We ran DFT (LDA) on h-BN (under biaxial strain of +2% in the (0001) plane) and found that its energy difference ΔE with respect to the unstrained lattice is 23.35 meV per atom and its average in-plane stress (tensile positive) is 20.61 GPa.
When SnTi₂Pb₃O₉ [P4/mmm, No. 123] is calculated with MACE-MPA-0 (machine-learned potential) (remark: without LO-TO splitting), the maximum zone-center phonon frequency (no LO-TO splitting) is 743 cm^-1.
We ran DFT (PBEsol) on TaVO₄ [P-4m2, No. 115] (at 2.5 gigapascals) and found that its V/N is 9.7 Å3/atom.
When ZrSi₅C₃Ge₃ [P3m1, No. 156] is calculated with WC (remark: doubtful: it includes the strain energy of another functional's geometry), the formation enthalpy is 0.23 eV/atom.
We ran HSE06@PBE on rock-salt CaSe and found that its calculated minimum direct band gap is 4.181 eV. Measurements on CaSe (Fm-3m) find a smallest direct gap of 4.9 eV.
We ran DFT (PBEsol) on Hg2SSe [P3m1] and found that its length of lattice vector a is 4.252 Å, its c-axis lattice parameter is 6.963 Å, its ρ is 7.803 g/cm3, its mean nearest-neighbour distance is 2.579 Å, its shortest Se–X distance (X in the first shell) is 2.639 Å and its distance from selenium to the furthest atom in its first coordination sphere is 2.670 Å.
We ran DFT (PBEsol) on AlGa₂LuSe₆ [R3, No. 146] and found that its formation enthalpy is -0.81 eV/atom.
We ran MACE-MPA-0 (machine-learned potential) on GaAgCaSb₂ [P3m1, No. 156] (under biaxial strain of +1% in the (0001) plane) and found that its V/N is 28.2 Å3/atom.
We ran DFT (PBE) on Al₃Fe₃Te₄O₄ [R3m, No. 160] and found that its magnetization M is 0.70 μB/atom.
When AlFeBi₂O₆ [R3, No. 146] (-0.5% [0001] uniaxial strain) is calculated with DFT (PBEsol) (remark: not the ground state), the length of lattice vector a is 5.478 Å, the c-axis lattice parameter is 13.49 Å, the ρ is 8.480 g/cm3, the mean nearest-neighbour distance is 1.997 Å, the shortest Al–X distance (X in the first shell) is 1.884 Å and the distance from aluminum to the furthest atom in its first coordination sphere is 1.970 Å.
When Ta₂ScYO₈ [P2, No. 3] (+2% [010] uniaxial strain) is calculated with rVV10 (remark: doubtful: it includes the strain energy of another functional's geometry), the energy difference ΔE with respect to the unstrained lattice is -2.073 meV per atom.
We ran DFT (PBEsol) on TaNbV2O10 [P4] and found that its V/N is 13.2 Å3/atom.
When Ba2ZrSnO6 [P4/mmm] (+3% uniaxial strain along [001], other dimensions held) is calculated with rigid-ion Morse (force field), the energy difference ΔE with respect to the unstrained lattice is 11.35 meV per atom and the uniaxial stress (+ tensile, − compressive) is 7.930 GPa.
We ran DFT (PBEsol) on Sr2ScNbO6 [I4/m] (+1.5% uniaxial strain along [100]) and found that its calculated minimum direct band gap is 3.038 eV.
When Se [Pmma, No. 51] is calculated with DFT (PBE), the ρ is 5.206 g/cm3, the length of lattice vector a is 8.468 Å, the unit cell dimension b is 2.714 Å and the average Se-site bond length (6 nearest neighbors) is 2.957 Å. Measurements on Se (metallic, P3121) find a density of 4.79 g/cm³ (298 K).
When Ag₂BaSe₂ [I4/mmm, No. 139] (under biaxial strain of -1% in the (001) plane) is calculated with SevenNet-0 (machine-learned potential) (remark: without LO-TO splitting), the maximum zone-center phonon frequency (no LO-TO splitting) is 149 cm^-1.
We ran DFT (PBE) on β-Si3N4 [P63/m] (+1.5% biaxial strain in the (0001) plane) and found that its length of lattice vector a is 7.778 Å, its c-axis lattice parameter is 2.910 Å, its ρ is 3.056 g/cm3, its mean nearest-neighbour distance is 1.757 Å, its shortest Si–X distance (X in the first shell) is 1.755 Å and its distance from silicon to the furthest atom in its first coordination sphere is 1.767 Å. Measurements on unstrained Si3N4 (P63/m) find a density of 3.2 g/cm³ (ceramic, hot-pressed, >95% Si3N4). Measurements on unstrained Si3N4 (β, P63/m) find a = 7.595 Å.
We ran DFT (LDA) on ScGa4Al3N8 [Pm] (remark: doubtful: it includes the strain energy of another functional's geometry) and found that its formation enthalpy is -1.46 eV/atom.
We ran MEAM (force field) on CoPd [R-3m] (-1% uniaxial strain along [0001]) and found that its energy difference ΔE with respect to the unstrained lattice is 1.316 meV per atom and its uniaxial stress (+ tensile, − compressive) is -3.178 GPa.
We ran DFT (PBE) on cubic TiSrO₃ (+2.25% shear, axes [110] and [001]) (remark: without LO-TO splitting) and found that its maximum zone-center phonon frequency (no LO-TO splitting) is 519 cm^-1. In experiments on unstrained TiSrO3 (cubic perovskite, Pm-3m), the highest zone-centre phonon is 546.1 cm⁻¹ (single crystal, 300 K, FTIR reflectivity).
When TiZrHfPb₃O₉ [P3m1, No. 156] (under biaxial strain of +1% in the (0001) plane) is calculated with DFT (r2SCAN) (remark: doubtful), the distance from titanium to the furthest atom in its first coordination sphere is 2.090 Å.
When Zn₂SrP₂ [P-3m1, No. 164] is calculated with PET-MAD-S 1.6 (machine-learned potential), the V/N is 20.5 Å3/atom.
We ran DFT (PBEsol) on Ti₂MgO₄ [I4/mmm, No. 139] and found that its magnetization M is 0.28 μB/atom.
We ran PBE0@PBE on ZrSiO₄ [P2/c, No. 13] (at 3 gigapascals) and found that its calculated minimum direct band gap is 6.598 eV.